Formula, Space group, System, Method, Result, measured
CPbSc3, Pm-3m, -, DFT (PBEsol), ν (Hill average) 0.188; longitudinal wave velocity of the polycrystalline aggregate 5.798 km s⁻¹; isotropic aggregate V_S 3.596 km s⁻¹; Debye characteristic temperature from elastic data 447.5 K, -
cubic boron arsenide, -, +1% biaxial strain in the (001) plane, DFT (PBEsol), ν (Hill average) 0.141; longitudinal wave velocity of the polycrystalline aggregate 7.634 km s⁻¹; isotropic aggregate V_S 4.934 km s⁻¹; Debye characteristic temperature from elastic data 671.2 K, "unstrained BAs (F-43m): Debye temperature 668 K (single crystal, calorimetric, low-temperature heat capacity); unstrained BAs (cubic, F-43m): Poisson's ratio 0.22"
zinc-blende AlAs, F-43m, -, DFT (PBEsol), ν (Hill average) 0.269; Vickers hardness (empirical model) 5.977 GPa; longitudinal wave velocity of the polycrystalline aggregate 5.819 km s⁻¹; isotropic aggregate V_S 3.273 km s⁻¹; Debye characteristic temperature from elastic data 381.8 K, "Poisson's ratio 0.27, microindentation hardness 5 GPa (sphalerite, 50 g load), longitudinal speed of sound 5.7 km/s (approximate, derived from GaAs/AlAs superlattice line frequencies with elastic model, along growth axis, Raman folded acoustic phonons), Debye temperature 417 K (cubic, 300 K)"
rock-salt SrSe, Fm-3m, at 4 GPa, DFT (PBEsol), ν (Hill average) 0.271; longitudinal wave velocity of the polycrystalline aggregate 4.628 km s⁻¹; isotropic aggregate V_S 2.596 km s⁻¹; Debye characteristic temperature from elastic data 284.9 K, -